How well do first-principles methods describe ThPt2 (I4/mmm)?

Resistivity at 300 K: calculated: GGA-PBEsol 5.86 μΩ cm | expt.: 8.5 μΩ cm (300 K)
Lattice constant a: calculated: r²SCAN 4.18 Å | expt.: 4.157 Å
Lattice constant c: calculated: r²SCAN 14.48 Å | expt.: 14.368 Å